DFT results

HfGeSi4N8 (space group R3m), -1% (10-10) biaxial strain by PBE0@PBE → calculated minimum direct band gap 3.558 eV
AlInCu2O4 (space group P2/m) by LDA+U → calculated minimum direct band gap 1.473 eV
cubic TiBaO3 (space group Pm-3m) by AM05 → calculated minimum direct band gap 1.886 eV [lab value: band gap = 3.41 eV (thermal gap from high-temperature equilibrium conductivity (above 600 C), conductivity minimum vs PO2)]
LiBO2 (space group P21/c), under 6 GPa pressure by HSE06@PBE → calculated minimum direct band gap 8.026 eV [lab value: LiBO2 (P21/c) at ambient pressure: optical gap = 7.56 eV (vacuum-UV transmission cutoff)]
ordered Ga0.25Sc0.75N (space group Pmm2) by HSE → calculated minimum direct band gap 2.333 eV
WMo3Se8 (space group P-6m2), +4.5% shear strain between [0001] and [11-20] by GFN1-xTB (tight binding) → calculated minimum direct band gap 1.159 eV
CsPt2Se3 (space group R-3m), at 4 GPa by HSE06@PBE → calculated minimum direct band gap 1.594 eV
Al4P3N (space group P-43m) by r²SCAN → calculated minimum direct band gap 1.003 eV
AlBNP (space group P3m1), -2% (0001) biaxial strain by HSE06@PBE → calculated minimum direct band gap 2.184 eV
ordered Ga0.875Al0.125Sb (space group Pmm2), -2.4% (001) biaxial strain by GGA-PBEsol → calculated minimum direct band gap 0.185 eV
CdCaAsI (space group Pmm2) by HSE06@PBE → calculated minimum direct band gap 1.984 eV
Al4N3F3 (space group C2), +2% (001) biaxial strain by r²SCAN → calculated minimum direct band gap 3.845 eV
B2 CsCl, under 2 GPa pressure by GW (G0W0 from LDA) → calculated minimum direct band gap 7.741 eV [lab value: CsCl (Pm-3m) at ambient pressure: band gap = 8.3 eV]
TiMgO3 (space group C2/m) by GGA-PBEsol → calculated minimum direct band gap 2.882 eV [lab value: TiMgO3 (R-3): band gap = 3.7 eV (298 K)]
SnPt2S3Se3 (space group P3m1), +1.5% uniaxial strain along [11-20], other dimensions held by PBE0@PBE → calculated minimum direct band gap 1.979 eV
ordered PbS0.4Se0.6 (space group C2/m) by GGA-PBEsol (remark: doubtful: the gap is so narrow that the bands may be crossed or inverted) → calculated minimum direct band gap 0.117 eV
Sn3SiO8 (space group Immm) by GGA-PBEsol → calculated minimum direct band gap 1.390 eV
ordered HgBr0.5I0.5 (space group I4mm) by PBE0@PBE (remark: doubtful: the k-points may have missed a band edge, or a crossing of bands) → calculated minimum direct band gap 3.553 eV
Sc2O3 (space group R-3m), with the lattice vectors of V2O3 by GGA-PBE → calculated minimum direct band gap 2.233 eV [lab value: unstrained Sc2O3 (Ia-3): band gap = 6.3 eV]
InGa5N6 (space group P2/m) by r²SCAN → calculated minimum direct band gap 1.163 eV
tetragonal HfO2, +1.5% (001) biaxial strain by GW (G0W0 from LDA) → calculated minimum direct band gap 6.325 eV [lab value: unstrained HfO2 (monoclinic, P21/c): smallest direct gap = 5.61 eV (powder, 300 K, diffuse reflectance)]
GeSiO4 (space group P21/c) by GW (G0W0 from PBEsol) → calculated minimum direct band gap 5.513 eV
Bi2O2Se (space group I4/mmm) by GLLB-SC → calculated minimum direct band gap 2.471 eV
Al4PSbAs2 (space group I-4), +1.6% (110) biaxial strain by r²SCAN → calculated minimum direct band gap 1.335 eV